Simulation summary

r2SCAN meta-GGA gives the (10-3) surface of Ti2Ta2NbC5 in C2/m a surface energy γ of 1.7 J/m².

r2SCANh gives LuInO3 in #185 a theoretical minimum direct band gap of 3.31 eV, a theoretical SOC-corrected band gap of 3.13 eV, a volumetric mass density of 8.335 g/cm3 and a formation energy ΔEcp relative to the most competing phases of 30 meV per atom. Experiment gives LuInO3 (P63cm) a density of 8.3 g/cm³.

r2SCAN+U predicts that MgZnFe4O8 in F-43m has a volumetric mass density of 4.84 g/cm3 and a formation energy ΔEcp relative to the most competing phases of 20 meV per atom.

r2SCAN+rVV10 gives the (110) face of NaAlTe2 in #140 a surface energy γ of 0.3 J/m².

r2SCAN meta-GGA predicts that the (101) surface of chalcopyrite ZnSiAs2 in I-42d has a surface energy γ of 0.8 J/m².

r2SCAN meta-GGA predicts that ThRu in Cmcm has an atomic volume of 22 Å3/atom.

HSE06 hybrid DFT gives alpha-LiMgP a theoretical band gap Eg of 2.2 eV. In experiments on it, the band gap is 2.3 eV (cubic MgAgAs type (C1b, half-Heusler), powder, 300 K, UV-Vis diffuse reflectance).

G₀W₀@r2SCAN predicts that double perovskite Ba2ScNbO6 has a theoretical difference between the direct and fundamental G0W0 band gaps without excitonic effects of 0.00 eV.

r2SCAN meta-GGA predicts that the (112) face of HfCuSi in #62 has a workfunction of 4.3 eV.

r2SCAN meta-GGA predicts that K2Mn2Si3O9 in #7 has a modulus of rigidity (G) of 31 GPa and an E of 79 GPa.

PBEsol+DMFT at 600 K predicts that FeP4O11 in P-1 has a magnetic-ion contribution to the states at the poorer edge of that gap of 7 %.

the RPA on formation and cohesion (on r2SCAN's orbitals) predicts that SbB3O6 in #5 has a RPA atomization energy per atom of 5.74 eV atom⁻¹ and an energy of formation from the elements within the RPA of -2.31 eV atom⁻¹.

r2SCAN meta-GGA gives CuAl2-type iron digermanide a maximum magnetic moment on an individual atom of 2.08 Bohr magnetons, a net magnetization of 0.00 T, an absolute spin polarisation at the Fermi level of 0.00 % and an energy of the lowest non-ferromagnetic order relative to the ferromagnetic state of -68 meV per magnetic atom. In the lab, FeGe2 (I4/mcm) shows an ordered moment of 1.2 μB (for Fe).

r2SCAN+U gives Bi5Fe2O12 in #12 a net magnetisation per magnetic atom with non-collinear spins allowed of 4.50 Bohr magnetons.

HSE06 hybrid DFT gives CaLaAlO4 in #107 a theoretical minimum direct band gap of 4.93 eV.

PBEsol+DMFT at 600 K with a fixed double counting, paramagnetic predicts that Sc2Mn2Fe15 in #166 (double counting: fixed, bands: pbesol, kelvin: 600) has a DMFT gap in the paramagnetic phase of 0.0 eV, a largest long-lived local moment of the paramagnet along a single axis from dynamical mean-field theory of 3.20 Bohr magnetons and a maximum DMFT instantaneous local moment √⟨m_z²⟩ of 3.47 Bohr magnetons.

PBEsol+DMFT at 600 K with a fixed double counting, paramagnetic predicts that Mn2Pd3 in #139 has a DMFT gap in the paramagnetic phase of 0.0 eV, a maximum DMFT instantaneous local moment √⟨m_z²⟩ of 4.09 Bohr magnetons and a largest long-lived local moment of the paramagnet along a single axis from dynamical mean-field theory of 4.00 Bohr magnetons.

the RPA on formation and cohesion (on r2SCAN's orbitals) gives epsilon-titanium(II) hydride (remark: from hcp Ti) an energy of formation from the elements within the RPA of -0.45 eV atom⁻¹. In experiments on it, the formation enthalpy is -144 kJ/mol (the most negative of five values that differ by 15%).

r2SCAN meta-GGA gives CoRh2 in Cm a modulus of rigidity (G) of 111 GPa and an E of 289 GPa.

r2SCAN meta-GGA gives Ti5NbC6 in C2/m a volumetric mass density of 5.42 g/cm3, a formation energy ΔEcp relative to the most competing phases of -3 meV per atom, a cohesive energy of 7.24 eV atom⁻¹ and a Fermi-level density of states of 0.19 per eV per atom.

HSE06 hybrid DFT predicts that orthorhombic CaMoO3 has a maximum magnetic moment on an individual atom of 0.98 Bohr magnetons, a net magnetization of 0.00 T and an energy of the lowest non-ferromagnetic order relative to the ferromagnetic state of -106 meV per magnetic atom.

r2SCAN meta-GGA gives the (10-11) surface of HfMoP in P-62m a surface energy γ of 2.6 J/m².

r2SCAN meta-GGA predicts that BaCoSi2 in Pmmn has an atomic volume of 20 Å3/atom.

DFT (PBEsol) predicts that SrIr4B4 in #86 has a total magnetic moment per atom of 0.0 Bohr magnetons per atom.